First-principles data

Within PET-OMat-S (machine-learned potential), monoclinic BaSrPt2Zn3 (space group Cm) (remark: without LO-TO splitting) is found to have a highest-frequency Γ mode without LO–TO splitting of 188 cm-1.
Within MACE-MPA-0 (machine-learned potential), FeAg12In3 (space group P4/mmm) (remark: without LO-TO splitting) is found to have a highest-frequency Γ mode without LO–TO splitting of 159 cm-1.
Within PET-OMAD-S (machine-learned potential), monoclinic Rb3KCa2Pb2 (space group Pm) (remark: without LO-TO splitting) is found to have a highest-frequency Γ mode without LO–TO splitting of 214 cm-1.
tetragonal BaYAlO4 (space group I4mm) was studied in SevenNet-l3i5 (machine-learned potential) (remark: without LO-TO splitting), where its highest-frequency Γ mode without LO–TO splitting equals 679 cm-1.
Within MACE-MPA-0 (machine-learned potential), tetragonal Ti6IrCo (space group I4/mmm) (remark: without LO-TO splitting) is found to have a highest-frequency Γ mode without LO–TO splitting of 252 cm-1.
HfZr3Pb2As2 (space group P3m1) was studied in DFT-HSE06 (remark: without LO-TO splitting), where its highest-frequency Γ mode without LO–TO splitting equals 269 cm-1.
orthorhombic FeIr3Ni2 (space group Cmmm) was studied in DFT-PBEsol (remark: without LO-TO splitting), where its highest-frequency Γ mode without LO–TO splitting equals 258 cm-1.
Within MACE-MPA-0 (machine-learned potential), tetragonal BaTiSn2O6 (space group P4mm) (remark: doubtful: it relaxed to a cell whose proportions differ from the given one's by over 8%; without LO-TO splitting) is found to have a highest-frequency Γ mode without LO–TO splitting of 759 cm-1.
GeSi5 (space group P-3m1) (+2% uniaxial strain along [0001], other dimensions held) was studied in Tersoff (force field) (remark: without LO-TO splitting), where its highest-frequency Γ mode without LO–TO splitting equals 516 cm-1.
tetragonal Y5Cu4Ga (space group P4/mmm) was studied in PET-MAD-S 1.6 (machine-learned potential) (remark: without LO-TO splitting), where its highest-frequency Γ mode without LO–TO splitting equals 168 cm-1.
Within SevenNet-l3i5 (machine-learned potential), tetragonal Ca2CeIn9 (space group I4/mmm) (remark: without LO-TO splitting) is found to have a highest-frequency Γ mode without LO–TO splitting of 136 cm-1.
orthorhombic La2NiFeSi4 (space group Amm2) was studied in PET-OMat-S (machine-learned potential) (remark: without LO-TO splitting), where its highest-frequency Γ mode without LO–TO splitting equals 379 cm-1.
triclinic C10HgMn2O10 (space group P-1) was studied in rVV10 (remark: without LO-TO splitting), where its highest-frequency Γ mode without LO–TO splitting equals 2047 cm-1.
tetragonal RhNi3Al4 (space group P4/mmm) was studied in DFT-PBEsol (remark: without LO-TO splitting), where its highest-frequency Γ mode without LO–TO splitting equals 401 cm-1.
trigonal Cu2HfP2 (space group P-3m1) (-1.5% (0001) biaxial strain, out-of-plane dimension fixed) was studied in DFT-r2SCAN (remark: without LO-TO splitting), where its highest-frequency Γ mode without LO–TO splitting equals 373 cm-1.
Within r²SCAN+D3(BJ), Mo2SSe3 (space group P3m1) (remark: without LO-TO splitting) is found to have a highest-frequency Γ mode without LO–TO splitting of 439 cm-1.
Within MACE-MPA-0 (machine-learned potential), monoclinic TiTaO4 (space group P2_1/c) (remark: without LO-TO splitting) is found to have a highest-frequency Γ mode without LO–TO splitting of 639 cm-1.
orthorhombic TaNbRu2Co2 (space group Imm2) was studied in PET-OMat-S (machine-learned potential) (remark: without LO-TO splitting), where its highest-frequency Γ mode without LO–TO splitting equals 329 cm-1.
A15 V3Sn (space group Pm-3n) was studied in DFT-HSE06 (remark: without LO-TO splitting), where its highest-frequency Γ mode without LO–TO splitting equals 278 cm-1.
Co2B3 (space group P63/mmc) was studied in DFT-HSE06 (remark: without LO-TO splitting), where its highest-frequency Γ mode without LO–TO splitting equals 734 cm-1.
Within MACE-MPA-0 (machine-learned potential), MoMnCu6 (space group P-6m2) (remark: not the ground state; without LO-TO splitting) is found to have a highest-frequency Γ mode without LO–TO splitting of 232 cm-1.
hexagonal SiGe (space group P-6m2) (+1.5% (10-10) biaxial strain, out-of-plane dimension fixed) was studied in GFN1-xTB (tight binding) (remark: without LO-TO splitting), where its highest-frequency Γ mode without LO–TO splitting equals 339 cm-1. Measurements on Si0.5Ge0.5 (diamond-type random alloy, Fd-3m) find a highest zone-centre phonon of 490 cm⁻¹ (film, 300 K, Raman scattering).
Within SevenNet-l3i5 (machine-learned potential), Ir8Ag (space group I4/mmm) (remark: without LO-TO splitting) is found to have a highest-frequency Γ mode without LO–TO splitting of 187 cm-1.
Within SevenNet-l3i5 (machine-learned potential), tetragonal UCo2Ge2 (space group I4/mmm) ((001) biaxial strain, ε = +1.6%) (remark: without LO-TO splitting) is found to have a highest-frequency Γ mode without LO–TO splitting of 271 cm-1.